Computed values

Q: What does HSE06 give for Tl2PdSnSe4 (I4/mcm, tetragonal)?
A: The computed E_gap is 0.6 eV.

Q: What does r2SCANh give for lithium magnesium germanate (Li2MgGeO4) (Pmn21, orthorhombic)?
A: The computed Eg^dir is 5.70 eV, the calculated density is 3.41 g cm⁻³ and the energy relative to the most stable decomposition products is -14 meV per atom.
Experiment gives Li2MgGeO4 (Pmn21) a band gap of 5.47 eV (orthorhombic Pmn2_1, powder, 300 K, diffuse reflectance spectroscopy).